Simulation summary

At the r2SCAN level, InPd4SbSn2 (Pmm2) (remark: without LO-TO splitting) shows a highest zone-center phonon of 177 cm⁻¹.
At the r2SCAN level, BBO (BaB2O4) (R3c) (uniaxially strained by -1% along [0001]) shows a mean transverse strain of 0.140 %.
According to r2SCANh, cubic calcium metasilicate perovskite has a volume of 9.1 Å³ per atom. In experiments on CaSiO3 (P-1), the volume is 12.18 Å³/atom (diffraction).
At the MACE-MPA-0 (machine-learned potential) level, Al6FeGe2 (P-62m) shows a volume of 15.9 Å³ per atom.
At the MVS level, AlCoCuRu (P4mm) shows a magnetic moment of 0.55 μB per atom.
According to PET-OMat-S (machine-learned potential), Ag3Nb (P4/nmm) (uniaxially strained by -1.5% along [001]) has a volume of 17.8 Å³ per atom.
According to PBEsol, ordered K3Zn0.5Cd0.5H5 (I-42m) (ε_biax = -1% in the (001) plane) has an electron effective mass of 0.58 electron masses.
According to HSE06, wurtzite-stannite CZTS (ε_biax = -1.2% in the (010) plane) has a calculated smallest direct gap of 1.447 eV, an energy relative to the unstrained cell of 2.194 meV/atom and a mean in-plane stress, positive in tension of -1.614 GPa.
According to PBEsol, ZrTaGaC (P-3m1) (P-3m1 order with 0% unlike pairs) has a density of states within about 0.4 eV of the Fermi level of 0.346 states/eV per atom.
At the HSE06 level, Mn3MoTe8 (R-3m) shows a magnetic moment of 0.95 μB per atom.
At the PBEsol+DMFT level, CuLu3O6 (P-1) (uniaxially strained by -1.5% along [010]) shows a largest lasting moment of a d shell in the paramagnet of 0.000 μB and a largest instantaneous moment of a d shell of 0.813 μB.
At the HISS level, Co2Ni5Rh4 (P-1) shows a magnetic moment of 1.23 μB per atom.
According to r2SCAN+D3(BJ), H2OSe (Pca21) (at 1.5 gigapascals) has a volume of 11.2 Å³ per atom.
According to r2SCAN, yttrium dodecaboride (YB12) (Fm-3m) has a density of 3.456 g/cm³, a mean distance to the nearest neighbour of 1.801 Å, a lattice constant a of 7.490 Å and a mean distance from the Y site to its 24 nearest neighbours of 2.784 Å. Experimentally, it has a density of 3.44 g/cm³ (cubic, theoretical density) and a = 7.468 Å (cubic).
At the r2SCAN level, cubic perovskite BaNbO3 (Pm-3m) (ε_biax = +0.5% in the (111) plane) shows a density of states within about 0.2 eV of the Fermi level of 0.255 states/eV per atom, an energy relative to the unstrained cell of 0.541 meV/atom and a mean in-plane stress, positive in tension of 1.536 GPa.
At the PBEsol level, Au4Cr (I4/m) (remark: doubtful) shows a spin polarisation near the Fermi level of 36.36 %.